First-principles data

zinc silicon nitride (ZnSiN₂) (space group R3m), (112̄0) slab, t_film = 9.1 Å
functional: DFT (LDA)
mean distance to the nearest neighbour: 1.749 Å
distance between the film's outermost nuclei: 8.325 Å
shortest distance between two atoms: 1.631 Å

sodium tetraselenophosphate (Na₃PSe₄) (space group P4̄2₁c)
functional: PET-OMAD-S (machine-learned potential)
shear modulus (Hill average): 10.40 GPa
Young's modulus (Hill average): 27.05 GPa
elastic constant C11: 39.31 GPa
elastic constant C12: 13.73 GPa
elastic constant C13: 14.92 GPa
elastic constant C33: 38.42 GPa

BiSb₅Te₉ (space group P1), neutral Sb vacancy defect (v(Sb)) (site 5 of 5), 30-atom simulation cell, with respect to the elemental phases
functional: MACE-MPA-0 (machine-learned potential)
remark: doubtful: it includes the strain energy of another functional's geometry
formation energy: 0.9 eV

(100)-oriented GeSi₂C₂Sn surface (space group I4̄m2), t_film = 6.9 Å
functional: DFT-r2SCAN
surface energy: 1.4 J/m2

(101̄0)-oriented α-hafnium surface, t_film = 16.6 Å
functional: DFT-PBE
density of states within about 0.2 eV of the Fermi level: 1.089 states/eV per atom

CdHg₂Te₃ (space group P3m1), substitutional As on the Te site (As(Te)) (next to 4 Hg), 1/12 substitution
functional: MACE-MPA-0 (machine-learned potential)
substitution energy: 0.8 eV

(001)-oriented Ti₂MoSi₆ surface (space group C222), t_film = 19.4 Å
functional: DFT (LDA)
work function: 4.0 eV

(101̄0)-oriented Ir₃CuCo₂Al₆ surface (space group P3̄m1), t_film = 3.6 Å
functional: DFT-PBE
work function: 4.4 eV

TiNiSi₂ (space group Pmn2₁)
functional: SevenNet-l3i5 (machine-learned potential)
volume: 13 Å³/atom

(112̄0)-oriented Sr₂Cl₂BrI surface (space group R3m), t_film = 4.8 Å
functional: HSE06@PBE
ionization potential: 7.1 eV

(101)-oriented LaFeSi surface (space group P4/nmm), t_film = 10.5 Å
functional: PW91
remark: doubtful
density of states within about 0.2 eV of the Fermi level: 0.935 states/eV per atom

CoFe, (010)-oriented film, approximately 10 Å thick, {110} in cubic notation, with titanium replacing the outermost iron
functional: DFT-PBE
calculated band gap: 0.0 eV

iron diarsenide (FeAs₂) (space group Pnnm), (100) slab, t_film = 10.5 Å
functional: MACE-MPA-0 (machine-learned potential)
surface energy: 1.8 J/m2

FeOCl (space group Pmmn)
functional: DFT-r2SCAN
remark: not the ground state
magnetic moment: 1.7 μB/atom

Pb₂SnS₃ (space group P2₁/m)
functional: DFT-r2SCAN
volume: 26 Å³/atom

VWN₂ (space group P6̄m2)
functional: MACE-MPA-0 (machine-learned potential)
bulk modulus: 357 GPa

(110)-oriented W₅Mo₂ surface (space group C2/m), t_film = 4.3 Å
functional: vdW-DF-C09
remark: doubtful: it includes the strain energy of another functional's geometry
surface energy: 3.9 J/m2

Sb₄Se₃Te₃ (space group Pm)
functional: r²SCAN+D3(BJ)
hole mass (harmonic mean over directions): 0.669 m_e

(010)-oriented CuGaSSe surface (space group Cc), t_film = 3.9 Å
functional: DFT-PBE
ionization potential: 5.7 eV

Bi₂FeAlO₆ (space group R3), neutral Bi vacancy defect (v(Bi)) (site 2 of 2), 40-atom supercell
functional: DFT-PBEsol
remark: not the ground state
calculated widest gap near the Fermi level: 0.363 eV
calculated gap between filled and empty levels: 0.000 eV

NaMgAs (space group P4/nmm), neutral As interstitial (Asᵢ), 48-atom supercell
functional: DFT-r2SCAN
largest shift of a host atom: 0.595 Å

MgZn₄O₅ (space group R3m), neutral O vacancy defect (v(O)) (site 2 of 5), 30-atom simulation cell, with respect to the elemental phases
functional: optB88-vdW
remark: doubtful: it includes the strain energy of another functional's geometry
formation energy: 5.9 eV

zinc selenide (ZnSe), (110) slab, t_film = 5.9 Å
functional: DFT-PBE
electron affinity: 3.6 eV
lab value: electron affinity = 4.12 eV ((110) face, photoemission ionisation energy minus band gap)

Sn3Ge3N8 (space group Imm2)
functional: DFT-PBEsol
calculated widest gap near the Fermi level: 0.502 eV
calculated gap between filled and empty levels: 0.502 eV